DFT results

compound	symmetry	case	measured	functional	remark	result
monoclinic HfTiSe2Te2	P2/m	uniaxial strain ε = -1% along [010]	-	DFT (LDA)	-	V/N 23.9 A^3/atom
trigonal SrBeSbH	P3m1	uniaxial strain ε = +3% along [0001]	-	DFT (r2SCAN)	-	lowest zone-centre optic mode frequency (negative when imaginary) 115.0 cm^-1
Cd3Cu	Pmm2	-	-	DFT (r2SCAN)	-	mean density of states in a window of roughly ±0.2 eV centred on EF 0.234 states/eV per atom; average vF 13.30 10⁵ m/s; Drude ħω_p (rms average over x, y and z) 8.276 eV; ρ0λ averaged over transport directions 10.46 10⁻¹⁶ Ω m²
La2NiSb	Amm2	-	-	OFR2	-	mean density of states in a window of roughly ±0.2 eV centred on EF 0.944 states/eV per atom; average vF 2.096 10⁵ m/s
Li2AuIn	F-43m	-	volume = 16.90 Å³/atom (diffraction)	DFT-PBEsol	-	V/N 16.7 A^3/atom
tetragonal Y3PdAg2	P4/mmm	pressure: 1 GPa	-	DFT (r2SCAN)	-	relative change in volume ΔV/V0 -1.219 %
orthorhombic HZnOF	Pnma	-	-	DFT (r2SCAN)	without LO-TO splitting	top zone-centre optical mode 3689 cm^-1
hexagonal Zr6GaZn	P-6m2	-	-	vdW-DF-cx	-	mean density of states in a window of roughly ±0.2 eV centred on EF 1.046 states/eV per atom